| crystal | space group | theory | remark | result | measured |
|---|---|---|---|---|---|
| RuDySr2O6 | C2/m, monoclinic | r²SCAN+rVV10 | 4f moments left out | site magnetic moment (max.) 1.59 Bohr magnetons; μ_0M_s 0.00 T; magnetic energy difference ΔE = E_other − EFM (lowest-energy other order) -42 meV per magnetic atom | RuDySr2O6 (monoclinic B-site ordered double perovskite, P21/c): ordered moment 4.92 μB (for Dy, 3.5 K, neutron powder diffraction) |
| Mn3O6H | Cm, monoclinic | r²SCAN | - | formation energy -1.9 eV/atom | - |